Crystal, Space group, Case, Functional, Remark, Result, expt.
YGe2NbO8, I-4m2, -, DFT (PBEsol), -, θ_D from the mean sound velocity 568.0 K, -
ZrHgTe2, R-3m, -, DFT (PBEsol), -, C13 17.44 GPa; C33 34.03 GPa; C44 14.28 GPa; Poisson's ratio (Voigt–Reuss–Hill average) 0.251; v_L (polycrystal) 2.517 km s⁻¹; aggregate shear-wave velocity V_S 1.451 km s⁻¹, -
SrAl2O4, P21/m, -, MS1, -, enthalpy of formation -3.14 eV/atom, "SrAl2O4 (SOL-A): formation enthalpy = -559.4 kcal/mol, or -3.465 eV/atom (298 K)"
Ta3P5, Cmcm, biaxially strained by +1.5% in the (010) plane, r2SCAN meta-GGA, -, N(E) within ~0.4 eV of E_F 0.484 states/eV per atom; energy relative to the unstrained structure 5.096 meV atom⁻¹; mean in-plane normal stress in the tension-positive convention 2.836 GPa, -
PtTe, R-3m, -, DFT-LDA, -, N(E) within ~0.2 eV of E_F 0.459 states/eV per atom; mean Fermi velocity ⟨v_F⟩ 8.309 10⁵ m/s, -
CoIrNb, P6_3/mmc, -, r2SCAN meta-GGA, -, enthalpy of formation -0.36 eV/atom, -
CuIrScMg, F-43m, -, HSE06 hybrid DFT, without LO-TO splitting, highest phonon wavenumber at q = 0 (without LO–TO splitting) 298 cm-1, -
Cd3SeTe2, Imm2, -, HISS, -, calculated E_gap 1.71 eV, -
Al3Ni4Nb2Ge3, I4/mmm, -, r2SCAN meta-GGA, -, N(E) within ~0.4 eV of E_F 0.319 states/eV per atom, -
Li4HF3, Pm-3m, "+2.25% shear, axes [110] and [001]", r2SCAN meta-GGA, -, lowest ω_opt(Γ) (< 0 if imaginary) 244.2 cm-1; ⟨ε_∞⟩ 2.226; long-wavelength index of refraction (isotropic average) 1.492, -
Hf2CSe, R-3m, -, rSCAN, -, N(E) within ~0.2 eV of E_F 0.286 states/eV per atom; mean Fermi velocity ⟨v_F⟩ 3.625 10⁵ m/s, -
TaNbW2Mo8, P-1, +2.4% biaxial strain in the (100) plane, MACE-MPA-0 (machine-learned potential), -, volume per atom 16.5 Å3/atom, -
ordered InP0.5Sb0.5, R3m, -, DFT (PBEsol), -, lowest ω_opt(Γ) (< 0 if imaginary) 27.66 cm-1, -
AlOs3, Fm-3m, -, r2SCAN meta-GGA, -, volume per atom 14.1 Å3/atom, -
BiAl2PTe4, P2/m, -, DFT (PBEsol), -, lowest ω_opt(Γ) (< 0 if imaginary) -122.4 cm-1, -
Nb3SeO8, C2/m, -, r2SCAN+D3(BJ), -, mass per unit volume 5.178 g/cm³; mean nearest-neighbour (NN) spacing 1.981 Å; lattice parameter a 8.533 Å; lattice constant b 6.694 Å; cell parameter along the c axis 5.454 Å; conventional-cell β 90.46 degrees, -
CuNi2Ru, P-6m2, biaxially strained by -0.5% in the (11-20) plane, r2SCAN+rVV10, -, N(E) within ~0.2 eV of E_F 0.949 states/eV per atom; mean Fermi velocity ⟨v_F⟩ 3.554 10⁵ m/s; energy relative to the unstrained structure 0.701 meV atom⁻¹; mean in-plane normal stress in the tension-positive convention -2.002 GPa, -
PbMgF6, R-3, -, r2SCAN meta-GGA, -, lowest ω_opt(Γ) (< 0 if imaginary) 123.6 cm-1; ⟨ε_∞⟩ 2.299; long-wavelength index of refraction (isotropic average) 1.516; optical birefringence (extraordinary minus ordinary) 0.007, -
thortveitite (scandium pyrosilicate), C2/m, -0.5% uniaxial strain parallel to [001], rigid-ion Morse (force field), -, volume per atom 11.6 Å3/atom, unstrained Sc2Si2O7 (C2/m): volume = 11.47 Å³/atom (diffraction)
ScGaCO, R-3m, -, DFT-LDA, -, enthalpy of formation -1.58 eV/atom, -
elpasolite caesium silver bismuth chloride, -, "-2.4% (001) biaxial strain, out-of-plane dimension fixed", r2SCAN meta-GGA, -, lowest ω_opt(Γ) (< 0 if imaginary) -28.31 cm-1; ⟨ε_∞⟩ 3.952; long-wavelength index of refraction (isotropic average) 1.988; optical birefringence (extraordinary minus ordinary) -0.030, -
W3ZrSe7Te, P3m1, -, MS1, -, N(E) within ~0.4 eV of E_F 0.171 states/eV per atom, -
Ti2N, Cmcm, -, OFR2, doubtful: it includes the strain energy of another functional's geometry, enthalpy of formation -1.46 eV/atom, Ti2N (P42/mnm): formation enthalpy = -1.373 eV/atom (handbook value quoted as experimental)
CdPt2Sc, I-4m2, -, MACE-MPA-0 (machine-learned potential), -, volume per atom 17.4 Å3/atom, -